Computed values

We ran r2SCAN+rVV10 on Cs2CeCl6 (P-3m1) and found that its volume is 31.7 Å3/atom. Experimentally, it has a volume of 32.48 Å³/atom (diffraction).
We ran r2SCAN+rVV10 on C2CsPdRb (Pmn21) and found that its enthalpy of formation is -0.03 eV per atom.
When CuSSeY (P3m1) is calculated with DFT-r2SCAN, the volume is 21.8 Å3/atom.
When Tm2Cd6Zn (C2/m) is calculated with DFT-PBEsol, the mean linear thermal expansion coefficient at 300 K (full QHA, PBEsol) is 22.2 ppm/K, the proportion of the expansion from γ > 0 modes offset by γ < 0 modes at 300 K in PBEsol is 0.0 % and the mean linear CTE mismatch vs 21 × 10⁻⁶/K at 300 K (PBEsol) is 1.6 ppm/K.